Q: What does mBEEF give for NbW₃ in #71 (under 8 GPa)?
A: The volume is 15.4 Å³/atom.

Task: estimate the PBEsol result for Pb₅ZnSe₆ in #12.
Answer: volume 26.7 Å³/atom

Task: estimate the rVV10 result for SICl in P1 (remark: doubtful: it relaxed to a cell whose proportions differ from the given one's by over 8%).
Answer: volume 33.6 Å³/atom

Task: estimate the PBEsol result for Na₂AcYS₄ in #10.
Answer: volume 24.4 Å³/atom

Task: estimate the optB88-vdW result for WRuRhPt in #47.
Answer: volume 14.8 Å³/atom

Q: What does BEEF-vdW give for MgCu₂SiSe₄ in #121?
A: The volume is 23.1 Å³/atom.
Experiment gives MgCu2SiSe4 (Pmn21) a volume of 21.98 Å³/atom (293 K, diffraction).

Task: estimate the r2SCAN result for Y₆C₂NO₃ in #12 (under 6 GPa).
Answer: volume 14.4 Å³/atom

Q: What does LDA give for NaYO2 in P63/mmc (+2% uniaxial strain along [11-20])?
A: The volume is 13.5 Å³/atom.
In experiments on unstrained NaYO2 (C2/c), the volume is 13.62 Å³/atom (diffraction).

Task: estimate the HSE06 result for VIr₃ in #221 ([001] axis strained uniaxially by +3%).
Answer: volume 13.8 Å³/atom
As measured, unstrained VIr3 (Pm-3m) has a volume of 13.85 Å³/atom (diffraction).

Task: estimate the r2SCAN result for LaRh₂Pt₃ in #65.
Answer: volume 18.1 Å³/atom

Task: estimate the optB86b-vdW result for ScInN₂ in #166 ((0001) in-plane biaxial strain of +1.6%).
Answer: volume 12.3 Å³/atom

Task: estimate the r2SCAN result for CoPt2Fe2 in I4mm.
Answer: volume 13.3 Å³/atom

Task: estimate the PBEsol result for Rb₂MnI₅Br in #107.
Answer: volume 36.5 Å³/atom

Q: What does r2SCAN give for Ti₂Pt₂Cu₂InAl in #115?
A: The volume is 15.0 Å³/atom.

Q: What does r2SCAN give for Ga₄N₃As in #156 ([11̄00] axis strained uniaxially by -1.5%)?
A: The volume is 13.7 Å³/atom.

Task: estimate the HSE06 result for Ta₅Pt₂ in #139.
Answer: volume 17.3 Å³/atom

Q: What does PBEsol give for In₂AlBAs₄ in #38 ((001) in-plane biaxial strain of +2.25%)?
A: The volume is 23.2 Å³/atom.

Task: estimate the PBEsol result for Al₄SiC₄ in #186 ([112̄0] axis strained uniaxially by +2.25%).
Answer: volume 11.4 Å³/atom
Experimentally, unstrained Al4SiC4 (P63mc) has a volume of 11.20 Å³/atom (298 K, diffraction).

Q: What does LDA give for rock-salt ZrN in #225?
A: The volume is 11.6 Å³/atom.
In the lab, ZrN (Fm-3m) shows a volume of 11.99 Å³/atom (diffraction).

Task: estimate the PBEsol result for Pb₃As₄ in #215.
Answer: volume 28.6 Å³/atom

Task: estimate the PBEsol result for Zn₆S₂TeSe₃ in #1 ([001] axis strained uniaxially by -1.5%).
Answer: volume 21.9 Å³/atom

Task: estimate the vdW-DF-cx result for MgTaIr₂ in #139.
Answer: volume 15.4 Å³/atom

Task: estimate the SevenNet-l3i5 (machine-learned potential) result for ScNi₆P₄ in #187.
Answer: volume 12.0 Å³/atom

Task: estimate the GFN1-xTB (tight binding) result for InGaAl₃P₅ in #44.
Answer: volume 22.5 Å³/atom

Q: What does LDA give for CsInRuH6 in P312?
A: The volume is 13.8 Å³/atom.

Q: What does SevenNet-0 (machine-learned potential) give for NaMgBN2 in I-4m2?
A: The volume is 15.2 Å³/atom.

Q: What does HISS give for Heusler ScCo₂Sn (under 20 GPa) (remark: doubtful)?
A: The volume is 14.1 Å³/atom.
When ScCo2Sn (Fm-3m) at ambient pressure is measured, the volume is 14.81 Å³/atom (diffraction).

Task: estimate the MS0 result for Ba₂SrSnO in #123.
Answer: volume 31.1 Å³/atom

Task: estimate the PET-MAD-S 1.6+D3(BJ) (machine-learned potential) result for HgGaCl₄ in #2.
Answer: volume 26.9 Å³/atom

Task: estimate the MACE-MPA-0 (machine-learned potential) result for Cr3Si-type Nb₃Rh.
Answer: volume 17.3 Å³/atom
In experiments on it, the volume is 16.73 Å³/atom (diffraction).

Q: What does PET-OMAD-S (machine-learned potential) give for Zr₃NbN₄ in #139?
A: The volume is 11.5 Å³/atom.

Q: What does r2SCAN give for LiNbO3-type ZnSnO3 in R3c?
A: The volume is 11.2 Å³/atom.